Simulation summary

formula & case & theory & volume [Å³ per atom] & measured \\
\hline
CsCl-type caesium auride & at 6 GPa & PBE+D3(BJ) & 28.9 & CsAu (Pm-3m) at ambient pressure: volume 38.60 Å³/atom (293 K, diffraction) \\